crystal & symmetry & system & method & remark & result & observed \\
\hline
triclinic ordered MgAs$_{0.5}$P$_{3.5}$ & P1, No. 1 & -1% uniaxial strain along [001] & B3LYP & - & calculated band-gap energy 1.62 eV & - \\
triclinic ScICl & P1, No. 1 & Cm order & r2SCAN+D3(BJ) & - & density of states N(E) averaged over approximately E$_{F}$ ± 0.4 eV 0.648 states/eV per atom & - \\
trigonal RbRaF$_{6}$ & P3, No. 143 & - & r2SCAN+SOC & - & volume 17.5 Å^3/atom & - \\
Cs2Rb2Mg4Sb3As & I4mm & - & HISS & - & softest optical mode frequency at q = 0 (negative if unstable) 50.32 cm^-1 & - \\
B20 CrGe & - & - & DFT (r2SCAN) & doubtful & volume 13.9 Å^3/atom & - \\
monoclinic Y$_{2}$Co$_{2}$CPb$_{2}$ & C2/m, No. 12 & - & SOGGA & doubtful: it includes the strain energy of another functional's geometry & formation energy per atom -0.30 eV per atom & - \\
Al3P2As & P3m1 & - & PET-MAD-S 1.6 (machine-learned potential) & - & G$_{H}$ 44.82 GPa; polycrystalline Young's modulus (Hill) 112.2 GPa; elastic stiffness c11 143.3 GPa; elastic stiffness c12 45.65 GPa; elastic stiffness c13 36.25 GPa; elastic stiffness c33 154.1 GPa & - \\
Ba2NiI & P21/m & - & DFT (r2SCAN) & doubtful: it includes the strain energy of another functional's geometry & formation energy per atom -0.79 eV per atom & - \\
rhombohedral Sc$_{2}$Ru$_{3}$Co & R$\bar{3}$m, No. 166 & +2% uniaxial strain along [0001] & DFT (PBEsol) & - & volume 15.3 Å^3/atom & - \\
monoclinic MgAg$_{2}$SiTeSe$_{3}$ & Cm, No. 8 & - & PET-OMat-S (machine-learned potential) & - & volume 27.3 Å^3/atom & - \\
CdZn4O5 & Immm & - & DFT (PBEsol) & - & conduction-band effective mass 0.15 mₑ & - \\
trigonal Ge$_{3}$Si$_{2}$C & P3m1, No. 156 & +3% uniaxial strain along [0001] & DFT (r2SCAN) & - & density of states N(E) averaged over approximately E$_{F}$ ± 0.4 eV 0.134 states/eV per atom; energy difference ΔE with respect to the unstrained lattice 11.58 meV/atom; longitudinal stress in uniaxial tension (+) or compression (−) 6.644 GPa & - \\
trigonal SrRuFeO$_{6}$ & P312, No. 149 & - & PBEsol+DMFT & - & long-time d-shell moment in the paramagnet (maximum over sites) 2.893 μB; largest instantaneous d-shell moment m$_{inst}$ 3.139 μB & - \\
monoclinic ordered ScIn$_{2}$Te$_{1.5}$S$_{2.5}$ & Pm, No. 6 & - & rev-vdW-DF2 & - & volume 27.8 Å^3/atom & - \\
tetragonal CuCr$_{2}$S$_{4}$ & I4$_{1}$/amd, No. 141 & +1% biaxial strain in the (001) plane & DFT (PBEsol) & - & magnetization M 0.72 μ_B/atom & unstrained CuCr2S4 (spinel, Fd-3m): saturation moment per atom 0.71 μB (approximate value) \\
tetragonal Ti$_{3}$Cu$_{4}$ & I4/mmm, No. 139 & +2.4% biaxial strain in the (001) plane, other dimensions held & DFT (LDA) & - & density of states N(E) averaged over approximately E$_{F}$ ± 0.2 eV 0.618 states/eV per atom; spin polarisation in the vicinity of the Fermi level 0.94 %; highest spin magnetic moment among all atomic sites 0.207 μB & unstrained Ti3Cu4 (I4/mmm): ordered moment 0.17 μB (single crystal, for Ti, 5 K, single-crystal neutron diffraction) \\
SrCa4Ag5 & P4/mmm & - & PET-OMat-S (machine-learned potential) & - & bulk modulus B 35 GPa & - \\
tetragonal LaRu$_{2}$AsP & I4mm, No. 107 & - & PET-OMat-S (machine-learned potential) & - & softest optical mode frequency at q = 0 (negative if unstable) 82.90 cm^-1 & - \\
monoclinic RnF$_{3}$ & P2$_{1}$/c, No. 14 & - & PET-MAD-S 1.6+D3(BJ) (machine-learned potential) & - & formation energy per atom -0.84 eV per atom & - \\
CrV3C2N2 & P-6m2 & - & DFT (PBEsol) & - & magnetization M 0.06 μ_B/atom & - \\
zircon-type ScVO$_{4}$ & - & +3% biaxial strain in the (001) plane, other dimensions held & AK13 & - & calculated lowest direct band-gap energy E$_{dir}$ 3.173 eV & unstrained ScVO4 (I41/amd): optical gap 3.49 eV (77 K, lowest band of the luminescence excitation spectrum) \\
rhombohedral BaMgAgGa & R3m, No. 160 & +1.2% uniaxial strain along [0001] & DFT (r2SCAN) & - & volume 28.6 Å^3/atom & - \\
orthorhombic C$_{2}$Cl$_{3}$N & Cmc2$_{1}$, No. 36 & at 3 GPa & rVV10 & - & conduction-band effective mass 1.26 mₑ & - \\
hexagonal MnAs & P6$_{3}$/mmc, No. 194 & - & rSCAN & - & magnetization M 1.55 μ_B/atom & saturation moment per atom 1.7 μB (NiAs type) \\
monoclinic Au$_{8}$Zn$_{2}$Ga & C2/m, No. 12 & - & DFT (PBEsol) & - & formation energy per atom -0.14 eV per atom & - \\
orthorhombic CdPb$_{3}$SSe$_{3}$ & Immm, No. 71 & Imm2 order with 42% unlike pairs & SevenNet-l3i5 (machine-learned potential) & - & formation energy per atom -0.53 eV per atom & - \\
Ag5Sn2 & P-1 & - & DFT (r2SCAN) & - & unit-cell edge length a 5.128 angstrom; cell parameter along the b axis 5.139 angstrom; cell length c 5.432 angstrom; theoretical density 9.488 g/cc; ⟨d$_{NN}$⟩ 2.908 angstrom; minimum distance from Ag to its nearest neighbors 2.868 angstrom & - \\
orthorhombic Fe$_{2}$Pd$_{6}$Au & Fmmm, No. 69 & spins alternating (100) planes & r2SCAN-L & - & magnetization M 0.00 μ_B/atom & - \\
trigonal ordered SrCd$_{0.5}$Zn$_{0.5}$OS & P3m1, No. 156 & - & r2SCAN+rVV10 & - & hole effective mass (harmonic mean over directions) 0.620 mₑ; G$_{H}$ 29.99 GPa; polycrystalline Young's modulus (Hill) 78.71 GPa; elastic stiffness c11 115.1 GPa; elastic stiffness c12 54.80 GPa & - \\
BiGaSO6 & P312 & - & MS2 & - & conduction-band effective mass 0.67 mₑ & - \\
rhombohedral Zr$_{3}$VSe$_{8}$ & R$\bar{3}$m, No. 166 & - & hybrid DFT (HSE06) & doubtful: it includes the strain energy of another functional's geometry & formation energy per atom -1.33 eV per atom & - \\
Li2AgF3 & P-3m1 & at 6 GPa & AM05 & - & calculated band-gap energy 2.16 eV & - \\